First-principles data

1. La-Rh compound LaRh3 [R-3m, No. 166], uniaxial strain ∥ [11-20]: +1%: PBEsol volume 17.6 Å³/atom; vs measured: unstrained LaRh3 (R-3m): volume = 18.06 Å³/atom (diffraction)
2. Pb2GeSn [P-4m2, No. 115]: PBEsol volume 34.8 Å³/atom
3. SrAgOF [P4/nmm]: WC volume 15.2 Å³/atom
4. Cs2Pb2ClBr5 [Fmm2], -0.8% biaxial strain in the (010) plane: LDA volume 35.6 Å³/atom
5. CrMoN2 (chromium molybdenum nitride) [P-3m1, No. 164]: MACE-MPA-0 (machine-learned potential) volume 9.3 Å³/atom
6. CaPrCr2O6 (calcium praseodymium chromium oxide) [Pmn2_1, No. 31]: PBE+U volume 11.6 Å³/atom
7. In2GeSiO7 [Cm, No. 8]: r²SCAN+D3(BJ)-ATM volume 12.4 Å³/atom
8. 2H-germanium, +2.4% (0001) biaxial strain: PBEsol volume 23.9 Å³/atom; vs measured: unstrained Ge (Fd-3m): volume = 22.64 Å³/atom (298 K, diffraction)
9. Ga4SiO8 [C2/m, No. 12], pressure: 1.5 GPa: vdW-DF-C09 volume 10.5 Å³/atom
10. CaSrSn2O6 [P4/mmm], at 6 GPa: MACE-MPA-0 (machine-learned potential) volume 13.2 Å³/atom
11. FeCoSi4 (iron cobalt silicide) [R-3m, No. 166], uniaxial strain ∥ [1-100]: +2.4%: vdW-DF volume 13.7 Å³/atom
12. NbZr2MoB8 [Pmmm]: PET-OMat-S (machine-learned potential) volume 9.7 Å³/atom